DFT results

formula & space group & system & theory & theoretical bandgap [eV] & measured \\
\hline
elemental silver & - & 4.5 GPa & AM05 & 0.0 & Ag (Fm-3m) at ambient pressure: band gap = 0 eV (a metal, no gap) \\
AsB$_2$Sb & P$\bar{4}$m2 & +3.6% (001) biaxial strain, out-of-plane dimension fixed & DFT-PBEsol & 0.5 & - \\
CdHgTe$_2$ & P$\bar{4}$m2 & - & DFT-HSE06 & 0.6 & - \\
LiI & Fm-3m & - & PBE0 & 6.0 & band gap = 5.9 eV \\